crystal, space group, case, theory, remark, result, experiment
CuO4Y2, "Cmce, no. 64", -, r2SCAN and HSE06, -, electronic permittivity 4.46; ionic permittivity 9.84; refractive index 2.11; birefringence 0.261; reflectance below the gap 0.128; electronic polarisability 11.2 Å³ per formula unit, -
ordered K1.5Na0.5MoO4, "C2/c, no. 15", -, DFT (r2SCAN), -, energy above hull 1 meV/atom; cohesive energy 4.96 eV/atom; density 3.22 g/cm³, -
BiCuF6, "R-3, no. 148", -, DFT (r2SCAN), without LO-TO splitting, top optical phonon 488 cm-1, -
AlBiS3, "P2_1/c, no. 14", -, r2SCAN + SOC, -, undoped Seebeck coefficient with scattering by density of states (900 K) 441 μV/K, -
AsGePZn, "Cc, no. 9", at T = 600 K, DFT (r2SCAN), -, frequency below which heat is carried in 100 nm grains (50%) 66 cm-1; frequency below which heat is carried in 100 nm grains (90%) 145 cm-1, -
O8P2ScV, "C2/m, no. 12", at T = 600 K, r2SCAN+U, -, lattice thermal conductivity 6.0 W/(m K); isotopically pure lattice thermal conductivity 6.0 W/(m K); lattice thermal conductivity in 100 nm grains 4.8 W/(m K); lattice thermal diffusivity 1.9 mm²/s; isochoric heat capacity 3.18 MJ/(m³ K); heat capacity weighted anharmonic linewidth percent of frequency 2.8, -
Pu2O2S, P-3m1, -, DFT (r2SCAN), -, volume 18.0 Å³/atom, volume = 18.13 Å³/atom (diffraction)
BaIn2(P2O7)2, C2/c, at 300 K, DFT (r2SCAN), -, frequency below which heat is carried (50%) 55 cm-1; frequency below which heat is carried (90%) 203 cm-1, -
ferroelectric orthorhombic HfO2, -, n-type conduction, r2SCAN + SOC, -, Seebeck coefficient at 900 K (doping 1e+18 per cm³) -827 μV/K; Seebeck coefficient at 900 K (doping 1e+19 per cm³) -629 μV/K; Seebeck coefficient at 900 K (doping 1e+20 per cm³) -431 μV/K; Seebeck coefficient at 900 K (doping 1e+21 per cm³) -238 μV/K, -
Y3CuO6, P-1, holes, r2SCAN + SOC, "The undoped crystal's own electrons and holes change the coefficient by 10 μV/K or more up to 10¹⁸ per cm³ at 900 K, and the second set's often at heavier doping and lower temperature too. Those values hang on the gap, and on giving electrons and holes the same relaxation time. r2SCAN usually makes a gap too narrow. HSE06 gives these bands a gap of 2.26 eV", Seebeck coefficient at 600 K (doping 1e+18 per cm³) 753 μV/K; Seebeck coefficient at 600 K (doping 1e+19 per cm³) 554 μV/K; Seebeck coefficient at 600 K (doping 1e+20 per cm³) 356 μV/K; Seebeck coefficient at 600 K (doping 1e+21 per cm³) 160 μV/K, -
Ag3Al2InSe6, "I-4, no. 82", -, hybrid DFT (HSE06), -, electronic permittivity 6.24; refractive index 2.50; birefringence 0.036; reflectance below the gap 0.183; electronic polarisability 46.2 Å³ per formula unit, -
La3O24Y13, "C2, no. 5", -, DFT (r2SCAN), -, powder d 0.49 pm/V; largest d with pump and harmonic polarised alike 0.79 pm/V; Miller ratio 0.022 pm/V, -
FInO2Sn, "P4mm, no. 99", -, hybrid DFT (HSE06), -, electronic permittivity 4.27; refractive index 2.07; birefringence 0.080; reflectance below the gap 0.121; electronic polarisability 9.46 Å³ per formula unit, -
Ag2Mg2O6Te, "C2/m, no. 12", at T = 600 K, DFT (r2SCAN), -, lattice thermal conductivity within one 100 nm grain (a) 3.5 W/(m K); lattice thermal conductivity within one 100 nm grain (b) 3.2 W/(m K); lattice thermal conductivity within one 100 nm grain (c) 4.2 W/(m K), -
MnSe4Te, "C2/m, no. 12", at T = 300 K, r2SCAN+rVV10, -, median speed (heat carriers along the best direction) 1.6 km/s; median lifetime (heat carriers along the best direction) 11 ps, -
ordered Cd0.5Zn0.5Te, "R3m, no. 160", -, DFT (r2SCAN), -, powder d 52.6 pm/V; largest d with pump and harmonic polarised alike 85.3 pm/V; Miller ratio 0.172 pm/V, -